DFT results

Formula & Symmetry & Functional & Volume [Å³/atom] & experiment \\
\hline
LaSbF$_{8}$ & P2$_{1}$/m & r2SCAN & 15.3 & - \\
Sr3Lu4O9 & R3 & r2SCAN & 15.3 & - \\
BiRuO$_{4}$ & Cmcm & r2SCAN & 13.0 & - \\
YBi$_{4}$S$_{7}$ & Cm & r2SCAN+rVV10 & 25.6 & - \\
ZnInGaSe$_{2}$S$_{2}$ & C2 & r2SCAN & 24.4 & - \\
BaCoN$_{3}$ & C2/m & r2SCAN & 18.8 & - \\
ScNbO$_{4}$ & C2/m & r2SCAN & 13.7 & - \\
PaOBr$_{3}$ & C2/m & r2SCAN+rVV10 & 28.8 & volume 27.98 Å³/atom (diffraction) \\
CaAl$_{2}$Si$_{6}$O$_{16}$ & P1 & r2SCAN & 14.1 & - \\
SrCo$_{3}$(P$_{2}$O$_{7}$)$_{2}$ & P2$_{1}$/c & r2SCAN+U & 11.6 & volume 11.52 Å³/atom (293 K, diffraction) \\
Ag$_{3}$BiTe$_{4}$ & C2/m & r2SCAN+rVV10 & 27.2 & - \\
HgLiPO₄ & P4̄2₁m, #113 & r2SCAN+rVV10 & 12.1 & volume 12.14 Å³/atom (293 K, diffraction) \\